Task: estimate the SevenNet-0 (machine-learned potential) result for Lu2InF7 [Cmmm].
Answer: V/N 17 Å3/atom

Task: estimate the DFT (LDA) result for LiPd2Cu9 [P-3m1].
Answer: density of states within about 0.4 eV of the Fermi energy 0.313 states/eV per atom

Task: estimate the HSE06+BSE result for PbCl4 [I-42m].
Answer: exciton binding energy (lowest direct state) 2.048 eV and lowest optically allowed excitonic transition energy 1.741 eV

Q: What does DFT (LDA) give for Mg3InN3 [P4/mmm]?
A: The formation energy is -0.7 eV atom⁻¹.

Task: estimate the DFT-r2SCAN result for HfPt2Ga [P6_3/mmc] (same cell size and shape as TiPt2Ga).
Answer: min. optical phonon freq. at Γ (imag. as negative) 68.61 cm-1

Measurements on unstrained Ga2O3 (β, C2/m) find a thermal conductivity of 21 W/(m K).
Q: What does PET-MAD-S 1.6 (machine-learned potential) give for β-Ga2O3 [C2/m] (-1% axial strain in the [010] direction)?
A: The average κL at room temperature is 18.66 W/mK and the average κL at room temperature (isotopically pure) is 18.86 W/mK.

Task: estimate the DFT-PBEsol result for ordered Zr0.5Hf1.5Ta [P4/mmm].
Answer: V/N 20 Å3/atom

Task: estimate the GFN1-xTB (tight binding) result for In3GaAlAs5 [R3m].
Answer: V/N 25 Å3/atom

Task: estimate the HISS result for NiAu2Ag [Cm].
Answer: V/N 16 Å3/atom

Q: What does DFT-r2SCAN give for Nb10AgAu [C2/m]?
A: The density of states within about 0.4 eV of the Fermi energy is 0.952 states/eV per atom, the GH is 52.09 GPa, the aggregate Young's modulus Y (VRH) is 142.4 GPa, the ν_VRH is 0.367, the polycrystalline longitudinal elastic wave velocity vl is 5.100 km/s and the polycrystalline shear wave velocity is 2.334 km/s.

Q: What does SCAN0 give for Li2MgHfSe4 [P2/m]?
A: The calculated bandgap energy is 2.4 eV.

Experimentally, CrB2 (P6/mmm) has an ordered moment of 0.5 μB (hexagonal C32 (AlB2-type), single crystal, for Cr, neutron scattering).
Q: What does HISS give for AlB2-type CrB2 [P6/mmm]?
A: The density of states within about 0.2 eV of the Fermi energy is 0.161 states/eV per atom, the spin polarization near EF is 3.22 % and the maximum local spin moment is 2.561 Bohr magnetons.

Q: What does PET-OMat-S (machine-learned potential) give for Ba3FeBi2O9 [P-3m1] (at 1.5 GPa)?
A: The V/N is 15 Å3/atom.

Q: What does DFT-HSE06 give for CdHgC4N4SeS3 [P1] (remark: doubtful: it includes the strain energy of another functional's geometry)?
A: The CdHgC4N4Se4–CdHgC4N4S4 mixing energy (I-4 endmembers as reference) is -0.206 meV atom⁻¹.

Task: estimate the BEEF-vdW result for In2Ga4N4SbAs [C2].
Answer: calculated bandgap energy 0.0 eV

Task: estimate the DFT-r2SCAN result for ordered Hf0.5Zr0.5B2 [P6/mmm].
Answer: (ρλ)_c 25.90 10⁻¹⁶ Ω m²